Compound & Symmetry & Case & Method & Remark & Result & experiment \\
\hline
ordered CdSe0.125Te0.875 & No. 25 & - & DFT-r2SCAN & - & onset of strong absorption (10 per μm) 2.502 eV; reflectance at 589 nm 25.55 %; extinction coefficient at 589 nm 0.274 & - \\
Zr2HfS6 & - & tantalum atom occupying a hafnium lattice site in a sheet, 1 in 4 & DFT-HSE06 & - & ionization potential 5.48 eV & - \\
NiYF5 & No. 15 & - & DFT-PBEsol & not the ground state; doubtful & hole mass (harmonic mean over directions) 7.526 m_e & - \\
InCo2Hf2 & - & (100) slab, about 7 Å thick (on the ordered crystal's own axes), with Mn for the outermost Co & HSEsol & - & work function 3.99 eV & - \\
ordered In0.4Ga0.6As0.4Sb0.6 & No. 44 & (100) surface, 8.6 Å film & DFT-PBEsol & - & surface energy 0.52 J/m² & - \\
Ga4AuPt3Sr2 & No. 21 & aluminum atom occupying a gallium lattice site (site 1 of 3), 1 in 12 & SevenNet-l3i5 (machine-learned potential) & doubtful & substitution energy -0.39 eV & - \\
ordered Ga0.5Al0.5As0.25Sb0.75 & No. 1 & neutral gallium antisite on the aluminum site (next to 1 As and 3 Sb), 32-atom cell, from the pure elements & DFT-HSE06 & doubtful: it includes the strain energy of another functional's geometry & defect formation energy 0.13 eV & - \\
Sc6O5 & No. 12 & - & DFT-HSE06 & - & volume 12.0 Å³ per atom & - \\
Cu12Sr & No. 12 & neutral copper vacancy defect (14-fold site), 26-atom cell & DFT-HSE06 & - & density of states within about 0.4 eV of the Fermi level 0.253 states/eV per atom & - \\
ordered Mg0.5Cd0.5Se0.5Te0.5 & No. 9 & - & DFT-PBEsol & - & energy of formation -0.74 eV per atom & - \\
MoTa2 & No. 164 & - & r²SCAN+SOC & - & density of states within about 0.2 eV of the Fermi level 0.975 states/eV per atom & - \\
PtTeSe3S & No. 1 & - & rVV10 & - & volume 24.9 Å³ per atom & - \\
Cu2SrSe2 & No. 164 & - & DFT-PBEsol & - & hole mass (harmonic mean over directions) 0.183 m_e & - \\
HfPdTe4 & P-3m1 & Cl substituting for Te (next to 3 Pd), 1 in 16 & r²SCAN+rVV10 & - & substitution energy -0.51 eV & - \\
Heusler AlCo2Ta & - & - & DFT-PBEsol & - & lattice constant a 5.888 Å; density 10.60 g/cm³; mean distance to the nearest neighbour 2.550 Å; mean distance from Ta to its 8 nearest neighbours 2.550 Å & a = 5.93 Å \\
GaTi2 & No. 63 & (001) surface, 6.8 Å film & DFT-HSE06 & doubtful: it includes the strain energy of another functional's geometry & surface energy 2.05 J/m² & - \\
ZnAgHf & No. 189 & (10-10) surface, 20.1 Å film & HSE12s & - & work function 4.12 eV & - \\
ordered Hf0.5Ti0.5VO4 & No. 6 & - & rSCAN & doubtful: it includes the strain energy of another functional's geometry & energy of mixing from TiVO4 and HfVO4 in the Pmc21 structure -0.746 meV/atom & - \\
SiC2N4 & No. 224 & germanium atom occupying a nitrogen lattice site, 1 in 16 & DSH & - & net spin moment of the cell 1 μB; largest spin moment on one atom 0.111 μB & - \\
In3NP2 & Cmc21 & - & HISS & - & calculated band gap 0.47 eV & - \\
Zn2Cu4Ca & No. 139 & - & optB88-vdW & - & density of states within about 0.4 eV of the Fermi level 0.357 states/eV per atom & - \\
AlZnCa4 & No. 123 & neutral aluminum antisite on the zinc site, 24-atom cell & DFT-r2SCAN & - & mean outward shift of the defect site's first shell of neighbours 0.018 Å; largest shift of a host atom 0.018 Å & - \\
MoHfO4 & No. 65 & - & DFT (LDA) & - & density of states within about 0.4 eV of the Fermi level 0.447 states/eV per atom; spin polarisation near the Fermi level 69.66 %; largest spin moment on one atom 1.678 μB & - \\
HgSb2 & No. 164 & neutral nitrogen interstitial, 27-atom cell, Sb-rich & BEEF-vdW & doubtful: it includes the strain energy of another functional's geometry & defect formation energy 1.98 eV & - \\